First-principles data

formula; space group; case; functional; remark; V/N [A^3/atom]; experiment
In6P3BiSb2; P3m1; -; DFT (LDA); -; 30; -
Zr-Os-Ir-Al compound ZrOsIrAl; F-43m; -; DFT-r2SCAN; -; 16; -
vanadium bismuth telluride (VBiTe); Pmn21; -; r²SCAN+rVV10; not the ground state; 26; -
Bi2SO6; C2/c; -; DFT-r2SCAN; -; 13; -
Sr-Pd-Ag compound SrPdAg; P-6m2; -; DFT-PBEsol; -; 24; -
Nb-Mo compound NbMo3; P4/mmm; -; TM; -; 16; -
silver gold sulfide (AgAuS); P21/m; +2% (100) biaxial strain; HSE06+D3(BJ); -; 21; -
NbW3Se7Te; P3m1; -; rVV10; -; 22; -
Sc3SbSe2Te4; R3m; -; HSE06+D3(BJ); -; 27; -
cesium potassium lithium antimonide (CsKLiSb); R3m; -; DFT-r2SCAN; doubtful: two programs disagree under PBEsol; 42; -
Cd2Hg2SeS2Te; Pm; -1% axial strain in the [010] direction; DFT-r2SCAN; -; 29; -
rock-salt InAs; Fm-3m; -; DFT-HSE06; -; 23; InAs (F-43m): volume = 27.79 Å³/atom (diffraction)